First-principles data

formula, symmetry, system, method, remark, volume per atom [A^3/atom], expt.
tetragonal Y₄RuZn₃, No. 123, -, rev-vdW-DF2, -, 21.5, -
monoclinic ordered Ba₂ZnSb₀.₅As₀.₅Bi, No. 8, -, r2SCAN, -, 37.2, -
B-type Sc₂O₃, -, -, r²SCAN+rVV10, -, 11.0, Sc2O3 (Ia-3): volume = 11.80 Å³/atom (diffraction)
rhombohedral Bi₃AsTe₆, No. 160, -, rVV10, -, 34.4, -
trigonal InSiTe₃, No. 162, +1.6% isotropic strain within the (0001) plane, HSE06+D3, -, 32.1, -
tetragonal SrLa₂Ga₃, No. 123, -, OFR2, -, 26.8, -
tetragonal BePbSb₂, No. 122, -1% isotropic strain within the (100) plane, PET-OMAD-S (machine-learned potential), -, 28.3, -
monoclinic ordered Cs₀.₂₅Rb₀.₂₅K₀.₅I, No. 10, under 1 GPa, LDA, -, 41.6, -
tetragonal LaCu₂Zn₂, No. 139, +3% isotropic strain within the (110) plane, r²SCAN+D3(BJ), -, 17.9, -
trigonal SrCoO₆Cl, No. 149, -, MS2, -, 11.7, -
tetragonal W₂RhAg, No. 139, -, HSE06, -, 15.2, -
cubic Cu₂Si, No. 225, -, LDA, -, 13.2, -
orthorhombic Li₂MgCl₄, No. 65, -, HSE06, -, 19.7, -
wurtzite CdTe, -, -, HISS, -, 34.8, CdTe (F-43m): volume = 34.01 Å³/atom (diffraction)
orthorhombic LaAgOS, No. 67, -, LDA, -, 18.4, LaAgOS (P4/nmm): volume = 18.53 Å³/atom (diffraction)
ZrSnS2Se2, Imm2, -, PBEsol, -, 24.6, -
cubic SnPtGe, No. 216, -, r2SCAN, -, 20.5, -
rhombohedral Ni₂Cu₃, No. 166, -, r2SCAN, -, 11.0, -
tetragonal CaClAt, No. 129, -, rVV10, -, 30.3, -
FeB-type TiSi, Pnma, +0.5% biaxial strain in the (001) plane, LAK, -, 15.1, -
Ag3TiF7, Cm, -, PBEsol, -, 13.5, -
orthorhombic KHg₂InSe₄, No. 23, -, LDA, doubtful: it relaxed to a cell whose proportions differ from the given one's by over 8%, 28.2, -
monoclinic Lu₄N₂O₃, No. 12, -, r2SCAN, -, 14.5, -
trigonal RaInO₆I, No. 149, -, GAM, -, 17.3, -